Simulation summary

DFT-PBE run on Na₃BS₃ (space group C2/c) finished: bulk modulus K = 18 GPa
DFT-r2SCAN run on RhAsS (space group F4̄3m) finished: average volume per atom = 17.1 Å3/atom
DFT-PBE run on LiSc₄Sn₄ (space group P2₁/c) finished: total magnetic moment per atom = 0.00 μB/atom
r²SCAN+rVV10 run on Nb₃VS₆ (space group P6₃22) finished: mass density = 4.94 g/cc, decomposition energy (negative if stable) = -52 meV per atom, crystal binding energy relative to isolated atoms = 5.80 eV/atom, Fermi-level density of states = 0.03 per eV per atom
DFT-PBE run on YCoIrGa2 (space group P4/nmm), no spin finished: mass density = 9.27 g/cc, crystal binding energy relative to isolated atoms = 4.91 eV/atom, Fermi-level density of states = 0.69 per eV per atom
r²SCAN+rVV10 run on MgInGaTe₄ (space group R3m) finished: E_f = -0.56 eV/atom
r²SCAN+rVV10 run on ReCl4 (space group P2/c) finished: site magnetic moment (max.) = 1.63 μ_B, Js = 0.00 T
DFT-r2SCAN run on Mn₂FePd₅As (space group I4̄m2) finished: mass density = 9.34 g/cc, decomposition energy (negative if stable) = 93 meV per atom, crystal binding energy relative to isolated atoms = 4.16 eV/atom, Fermi-level density of states = 0.47 per eV per atom
r²SCAN+rVV10 run on PoSeS (space group P3m1) finished: average volume per atom = 27.7 Å3/atom
DFT-PBE run on Sc₂Hf₅O₁₃ (space group P1) finished: total magnetic moment per atom = 0.00 μB/atom
r²SCAN+U run on Ba2CeReO6 (space group C2/m) finished: mass density = 7.56 g/cc, decomposition energy (negative if stable) = 2 meV per atom
r²SCAN with independent particles and HSE06's gap run on calcite-type AlBO₃, gap: HSE06, wavelength: 589, thickness: 500 finished: electronic contribution to the relative permittivity at the independent-particle level = 2.92
r²SCAN+rVV10 run on ThScSb (space group P4/nmm) (remark: the magnetic order is undecided) finished: site magnetic moment (max.) = 0.28 μ_B, Js = 0.05 T, absolute spin polarisation at the Fermi level = 31 %, ferromagnetic stabilization energy relative to the lowest competing magnetic order = 2 meV per magnetic atom
DD-r²SCANH with spin-orbit coupling run on Sr2InTaO6 (space group P21/c) finished: calculated bandgap energy = 6.92 eV [experiment: band gap = 3.84 eV (powder, diffuse reflectance)]
DFT-r2SCAN run on tetragonal NaNbO₃ (space group P4/mbm) finished: mass density = 4.58 g/cc, decomposition energy (negative if stable) = 15 meV per atom, crystal binding energy relative to isolated atoms = 5.93 eV/atom [experiment: NaNbO3 (natroniobite): density = 4.4 g/cm³ (natural mineral, specific gravity)]
DFT-r2SCAN run on body-centered cubic Ag₃PO₄ finished: mass density = 6.38 g/cc, crystal binding energy relative to isolated atoms = 4.14 eV/atom [experiment: density = 6.37 g/cm³]
DFT-HSE06 run on GeAs₂Te₄ (space group R3̄m) finished: HSE06 band gap = 0.45 eV
DFT-r2SCAN run on Ni₆GaGe₂ (space group P6̄2m) finished: total magnetic moment per atom = 0.00 μB/atom
r²SCAN+rVV10 run on FeNi₂Pt (space group P4₂/mmc) finished: total magnetic moment per atom = 1.32 μB/atom
r²SCAN+rVV10 run on Ba₂CoRhN₂ (space group P3̄m1) finished: average volume per atom = 24.5 Å3/atom
DFT-r2SCAN run on FeInF6 (space group R-3) finished: average volume per atom = 13.6 Å3/atom
DFT-r2SCAN run on Rb₂DyCuSe₃ (space group R3̄m) finished: average volume per atom = 28.6 Å3/atom
PBEsol, harmonic run on SrY2Al2O7 (space group I4/mmm) finished: lowest Γ-point optical phonon frequency (PBEsol, negative if imaginary) = 89 cm⁻¹, GGA-PBEsol frequency of the top Gamma-point phonon excluding the LO shift = 733 cm⁻¹, min ωph(q) over cell-doubling q (PBEsol, < 0 if imaginary) = -129 cm⁻¹, PBEsol minimum phonon frequency ω_min (negative if imaginary, otherwise set to 0) = -129 cm⁻¹, upper edge of the PBEsol phonon spectrum = 806 cm⁻¹
r²SCAN+U run on FeVMoO7 (space group P-1) finished: average volume per atom = 14.4 Å3/atom [experiment: volume = 14.30 Å³/atom (153 K, diffraction)]
DFT-r2SCAN run on Pd₂FeAl (space group I4/mmm) finished: mass density = 8.74 g/cc, decomposition energy (negative if stable) = 117 meV per atom, crystal binding energy relative to isolated atoms = 4.62 eV/atom, Fermi-level density of states = 0.57 per eV per atom
r²SCAN+rVV10 run on SrTiNF3 (space group Cmc21) finished: average volume per atom = 13.2 Å3/atom
DFT-r2SCAN run on LaPt3Be2 (space group P6/mmm) finished: average volume per atom = 15.6 Å3/atom
r²SCAN0 run on CsPO2S (space group P-1) finished: calculated bandgap energy = 6.57 eV
r²SCAN+U+rVV10 run on Mn₇S₂Cl₁₀ (space group P2/m) finished: mass density = 3.20 g/cc, decomposition energy (negative if stable) = 19 meV per atom
r²SCAN+rVV10 run on BaCr₂O₃I (space group P2₁/m) finished: average volume per atom = 17.3 Å3/atom
DFT-r2SCAN run on Sc₂Pt₂In (space group C2/c) finished: total magnetic moment per atom = 0.00 μB/atom
TASK run on Ca₃BN₃ (space group P4/mmm) finished: calculated Eg,dir^TASK − Eg,fund^TASK = 0.04 eV